With PET-OMat-S (machine-learned potential), we obtain for rock-salt cobalt monohydride a volume of 6 Å³ per atom.

Calculations on VReSi4 (C2/m) with PET-OMat-S (machine-learned potential) yield a volume of 13 Å³ per atom.

With PBEsol, we obtain for L12 FeNi$_{3}$ (Pm$\bar{3}$m) a lattice constant a of 3.487 Å, a density of 9.086 g/cm³, a mean distance to the nearest neighbour of 2.465 Å and a shortest distance between two atoms of 2.465 Å. In experiments on FeNi3 (Pm-3m), a = 3.55 Å (cP4).

Calculations on La$_{2}$O$_{6}$ScY (010) (Cm) (thickness t = 5.6 Å) with optB88-vdW yield an electron affinity of 0.9 eV.

With r²SCAN, we obtain for rutile hafnium oxide (100) (thickness t = 12.0 Å) an ionization energy of 8.0 eV.

Calculations on the (111) surface of nickel diarsenide (NiAs$_{2}$) (Fm$\bar{3}$m) (thickness t = 6.7 Å) with PBEsol (remark: doubtful) yield a density of states within about 0.2 eV of the Fermi level of 0.315 states/eV per atom.

With HSE06, we obtain for the (11-20) surface of Pb3S2Se (P-3m1) (4.2 Å film) a calculated smallest direct gap of 2.512 eV.

With MACE-MPA-0 (machine-learned potential), we obtain for a neutral Cu interstitial in LaScTa2O8 (Cm) (24-atom cell, from the pure elements) a formation energy of 2.4 eV.

Calculations on In$_{3}$P$_{2}$Sb (010) (Imm2) (thickness t = 12.9 Å) with PBEsol yield an ionization energy of 4.6 eV.

With rev-vdW-DF2, we obtain for a 2D sheet of LiO$_{2}$Sb (P4mm) (2 layers thick) an electron affinity of 3.6 eV.

Calculations on half-Heusler PdSnZr (110) (thickness t = 6.7 Å) with PBEsol yield a surface energy of 1.9 J/m².

With PBE, we obtain for a 2D sheet of ordered As$_{2}$Se$_{0.5}$S$_{2.5}$ (remark: doubtful: it includes the strain energy of another functional's geometry) an energy of mixing from As2Se3 and As2S3 as such sheets of -3.387 meV/atom.

Calculations on B substituting for Si (site 2 of 4) in Si3C2Ge (Pmm2) (1 in 12) with PBEsol yield a lattice constant a of 3.126 Å, a lattice constant b of 10.19 Å, a lattice constant c of 4.804 Å, a mean distance from the doped site to its 2 nearest neighbours of 1.689 Å and a change in volume per atom of -2.747 %.

With PBE, we obtain for a slab cut parallel to the (001) plane of tungsten (W) (~14 Å thick, outermost W replaced by Nb) a calculated band gap of 0.0 eV.

With HSE06, we obtain for a 2D sheet of tungsten disulfide (WS$_{2}$) an electron affinity of 3.5 eV.

With PBE0@PBE, we obtain for a 2D sheet of ordered GaTe$_{0.5}$Se$_{0.5}$ (R3m) (3 layers thick) a calculated smallest direct gap of 1.786 eV. Measurements on GaTe0.5Se0.5 (alloy, monoclinic, C2/m) find a band gap of 1.8 eV (nanostructure, photoluminescence).

Calculations on the (11-20) surface of LaY (P3m1) (5.5 Å film) with PBE yield a work function of 2.8 eV.

With r²SCAN, we obtain for AuGe$_{2}$PdSr (F222) a volume of 21 Å³ per atom.

With LDA, we obtain for tetragonal silicon disulfide (110) (thickness t = 5.7 Å) an ionization energy of 6.8 eV.

Calculations on CN$_{2}$Ta$_{2}$W (Pm) with LDA yield a density of states within about 0.4 eV of the Fermi level of 0.112 states/eV per atom.

Calculations on a neutral Pt-on-S antisite in a sheet of PtSSe (36-atom cell, from the pure elements) with PET-OMat-S (machine-learned potential) yield a formation energy of 2.1 eV.

With PBE+D3, we obtain for Hg substituting for Al (site 1 of 3) in LuAl3O6 (R3) (1 in 12) a net spin moment of the cell of 1 μB and a largest spin moment on one atom of 0.125 μB.

Calculations on the (100) surface of zirconia (ZrO$_{2}$) (P4$_{2}$/nmc) (thickness t = 7.2 Å) with HSE06@PBE yield an ionization energy of 7.0 eV.

With LDA, we obtain for spinel cadmium aluminate a calculated widest gap near the Fermi level of 2.545 eV and a calculated gap between filled and empty levels of 2.545 eV.

Calculations on 4H-silver (0001) (P6$_{3}$/mmc) (thickness t = 16.9 Å) with PBEsol yield a density of states within about 0.2 eV of the Fermi level of 0.291 states/eV per atom.

With r²SCAN, we obtain for an In$_{Si}$ center (next to 4 Co, 2 Pt and 2 Si) in CoPtSi$_{2}$ (Pmc2$_{1}$) (In doping level: 6.25%) a density of states within about 0.4 eV of the Fermi level of 0.234 states/eV per atom.

Calculations on SSeSn$_{3}$Te (11$\bar{2}$0) (P3m1) (thickness t = 4.2 Å) with HSE06 yield an electron affinity of 3.4 eV.

With PBE, we obtain for a sheet of SnPt2Se6 (C2/m) (2 layers) an ionization energy of 5.1 eV.

Calculations on a Sb$_{Zr}$ center in ordered Hf$_{0.25}$Ti$_{0.25}$Zr$_{0.5}$O$_{2}$ (C222) (1/6 substitution) with PET-OMat-S (machine-learned potential) yield a substitution energy of 6.9 eV.

Calculations on a slab cut parallel to the (001) plane of tantalum (Ta) (thickness: approx. 10 Å) with PBEsol yield a work function of 3.9 eV.

With vdW-DF-C09, we obtain for TaW$_{3}$ (010) (Cmmm) (thickness t = 6.8 Å) a density of states within about 0.2 eV of the Fermi level of 0.846 states/eV per atom.

Calculations on Al substituting for Si in Ir4SiGe3 (R3) (1 in 4) with r²SCAN yield a substitution energy of -0.8 eV.